cubic ScFeRhGe (F-43m, no. 216), no spin
functional: DFT (r2SCAN)
incompressibility: 185 GPa

PbThF6 (P-6m2)
functional: hybrid DFT (HSE06)
computed minimum direct band gap: 6.19 eV
mass per unit volume: 7.99 g/cm^3
signed distance to the hull of all other phases (positive above): 81 meV/atom

TaCoGe (P4/nmm)
functional: DFT (r2SCAN)
E_f: -0.31 eV atom⁻¹

orthorhombic MgRhF7 (Imma, no. 74)
functional: DFT (r2SCAN)
atomic volume: 14.4 Å³ per atom

tetragonal Ba3MnSbF5 (P4/nmm, no. 129)
functional: DFT-PBEsol
atomic volume: 20.8 Å³ per atom

tetragonal Mg5ZnP2N2 (I422, no. 97)
functional: r²SCAN+rVV10
atomic volume: 14.1 Å³ per atom

rhombohedral VBN2 (R3m, no. 160)
functional: DFT (r2SCAN)
mass per unit volume: 5.05 g/cm^3
signed distance to the hull of all other phases (positive above): 432 meV/atom
crystal binding energy relative to isolated atoms: 6.05 eV atom⁻¹

Ra2VNF6 (Cmmm)
functional: r²SCAN+U
magnetization M: 0.00 Bohr magnetons per atom

monoclinic CsKPt3Se4 (C2/c, no. 15)
functional: r²SCAN+rVV10
magnetization M: 0.00 Bohr magnetons per atom

orthorhombic CsNaFe2O4 (Pma2, no. 28)
functional: DFT-PBE
largest local moment: 3.19 μ_B
volume magnetization μ0M: 0.00 T
ferromagnetic stabilization energy relative to the lowest competing magnetic order: -654 meV per magnetic atom

rhombohedral K7CuF9 (R3m, no. 160)
functional: DFT (r2SCAN)
atomic volume: 17.8 Å³ per atom

cubic CaPt (Pm-3m, no. 221)
functional: DFT (r2SCAN)
incompressibility: 80 GPa

tetragonal CsCuZnTe2 (I-4m2, no. 119)
functional: DFT-PBE
computed minimum direct band gap: 0.69 eV

trigonal BaCd2P2 (P-3m1, no. 164)
functional: hybrid DFT (HSE06)
computed minimum direct band gap: 1.48 eV
experiment: band gap 1.51 eV (extrapolated with Varshni's formula, for 0 K, by photoluminescence)

CsRbSe2 (Imm2)
functional: the RPA on the volume (on PBEsol's orbitals)
volume in the random-phase approximation: 44.66 Å³ per atom

wurtzite-stannite Cu2MnSiSe4
functional: r²SCAN+rVV10
atomic volume: 21.4 Å³ per atom